DFT results

| compound | space group | case | functional | result | experimental value |
|---|---|---|---|---|---|
| ScCoPdIn | F-43m | double counting: fixed, bands: r2scan, kelvin: 600 | r2SCAN+DMFT at 600 K with a fixed double counting, paramagnetic | paramagnet's gap by DMFT 0.0 eV; paramagnet's largest lasting local moment along one axis by DMFT 0.80 μB; largest instantaneous local moment along one axis by DMFT 1.54 μB | - |
| MnP-type FeAs | Pnma | double counting: fixed, bands: pbesol, kelvin: 600 | PBEsol+DMFT at 600 K with a fixed double counting, paramagnetic | paramagnet's gap by DMFT 0.0 eV; mass enhancement by DMFT 2.00; electronic heat capacity coefficient γ by DMFT, per formula unit 16.7 mJ/(mol K²); lasting local moment by DMFT 0.71 μB; instantaneous local moment by DMFT 1.85 μB | FeAs (Pnma): band gap 0 eV (metallic, no gap) |
| V4C | I41/amd | - | r2SCAN+DMFT at 600 K with a fixed double counting, paramagnetic | paramagnet's gap by DMFT 0.0 eV; mass enhancement by DMFT 1.23; instantaneous local moment by DMFT 1.8 μB; lasting local moment by DMFT 0.11 μB | - |
| VRu3Si2 | P-3m1 | double counting: fixed, bands: r2scan, kelvin: 600 | r2SCAN+DMFT at 600 K with a fixed double counting, paramagnetic | paramagnet's gap by DMFT 0.0 eV; paramagnet's largest lasting local moment along one axis by DMFT 0.74 μB; largest instantaneous local moment along one axis by DMFT 1.89 μB | - |
| ScZrMn3Ga | P63mc | double counting: fixed, bands: r2scan, kelvin: 600 | r2SCAN+DMFT at 600 K with a fixed double counting, paramagnetic | paramagnet's gap by DMFT 0.0 eV; lasting local moment by DMFT 1.54 μB; instantaneous local moment by DMFT 2.56 μB | - |
| CoPd3 | P-6m2 | double counting: fixed, bands: pbesol, kelvin: 600 | PBEsol+DMFT at 600 K with a fixed double counting, paramagnetic | paramagnet's gap by DMFT 0.0 eV; paramagnet's largest lasting local moment along one axis by DMFT 1.87 μB; largest instantaneous local moment along one axis by DMFT 2.07 μB | - |
| ZrFe2Si2 | I4/mmm | double counting: fixed, bands: r2scan, kelvin: 600 | r2SCAN+DMFT at 600 K with a fixed double counting, paramagnetic | paramagnet's gap by DMFT 0.0 eV; mass enhancement by DMFT 1.30; electronic heat capacity coefficient γ by DMFT, per formula unit 8.5 mJ/(mol K²); paramagnet's largest lasting local moment along one axis by DMFT 0.19 μB; largest instantaneous local moment along one axis by DMFT 1.62 μB | - |
| MnFe4SiB2 | I4/mcm | double counting: fixed, bands: r2scan, kelvin: 600 | r2SCAN+DMFT at 600 K with a fixed double counting, paramagnetic | paramagnet's gap by DMFT 0.0 eV; paramagnet's largest lasting local moment along one axis by DMFT 1.43 μB; largest instantaneous local moment along one axis by DMFT 2.32 μB | - |
| YZrFe3Al | P63mc | double counting: fixed, bands: pbesol, kelvin: 600 | PBEsol+DMFT at 600 K with a fixed double counting, paramagnetic | paramagnet's gap by DMFT 0.0 eV; mass enhancement by DMFT 2.96; electronic heat capacity coefficient γ by DMFT, per formula unit 140.1 mJ/(mol K²); paramagnet's largest lasting local moment along one axis by DMFT 1.25 μB; largest instantaneous local moment along one axis by DMFT 2.14 μB | - |
| CoN | F-43m | double counting: fixed, bands: pbesol, kelvin: 600 | PBEsol+DMFT at 600 K with a fixed double counting, paramagnetic | paramagnet's gap by DMFT 0.0 eV; mass enhancement by DMFT 1.42; electronic heat capacity coefficient γ by DMFT, per formula unit 5.0 mJ/(mol K²); paramagnet's largest lasting local moment along one axis by DMFT 0.26 μB; largest instantaneous local moment along one axis by DMFT 1.63 μB | - |
| Th5Fe4OsC5H5 | P42/m | double counting: fixed, bands: r2scan, kelvin: 600 | r2SCAN+DMFT at 600 K with a fixed double counting, paramagnetic | paramagnet's gap by DMFT 0.0 eV; paramagnet's largest lasting local moment along one axis by DMFT 0.80 μB; largest instantaneous local moment along one axis by DMFT 1.91 μB | - |
| La2MgCo4 | Cmmm | double counting: fixed, kelvin: 600 | PBEsol+DMFT at 600 K with a fixed double counting, paramagnetic | paramagnet's gap by DMFT 0.0 eV; mass enhancement by DMFT 2.00; electronic heat capacity coefficient γ by DMFT, per formula unit 62.8 mJ/(mol K²); paramagnet's largest lasting local moment along one axis by DMFT 0.80 μB; largest instantaneous local moment along one axis by DMFT 1.64 μB | - |
| CsFe2P4 | I4/mmm | double counting: fixed, bands: pbesol, kelvin: 600 | PBEsol+DMFT at 600 K with a fixed double counting, paramagnetic | paramagnet's gap by DMFT 0.0 eV; mass enhancement by DMFT 1.32; electronic heat capacity coefficient γ by DMFT, per formula unit 7.8 mJ/(mol K²); paramagnet's largest lasting local moment along one axis by DMFT 0.29 μB; largest instantaneous local moment along one axis by DMFT 1.72 μB | - |
| NbMn6Al6Si8 | I4mm | - | PBEsol+DMFT at 600 K with a fixed double counting, paramagnetic | paramagnet's gap by DMFT 0.0 eV; mass enhancement by DMFT 1.61; electronic heat capacity coefficient γ by DMFT, per formula unit 32.4 mJ/(mol K²); largest instantaneous local moment along one axis by DMFT 1.87 μB; paramagnet's largest lasting local moment along one axis by DMFT 0.66 μB | - |
| Ti2MnCo | Fm-3m | double counting: fixed, bands: r2scan, kelvin: 600 | r2SCAN+DMFT at 600 K with a fixed double counting, paramagnetic | paramagnet's gap by DMFT 0.0 eV; mass enhancement by DMFT 1.28; electronic heat capacity coefficient γ by DMFT, per formula unit 4.8 mJ/(mol K²); lasting local moment by DMFT 0.14 μB; largest instantaneous local moment along one axis by DMFT 1.69 μB | - |
| Ti7Co3Zn2C7 | P4/mmm | double counting: fixed, bands: pbesol, kelvin: 600 | PBEsol+DMFT at 600 K with a fixed double counting, paramagnetic | paramagnet's gap by DMFT 0.0 eV; mass enhancement by DMFT 1.64; electronic heat capacity coefficient γ by DMFT, per formula unit 36.8 mJ/(mol K²); paramagnet's largest lasting local moment along one axis by DMFT 0.53 μB; largest instantaneous local moment along one axis by DMFT 1.52 μB | - |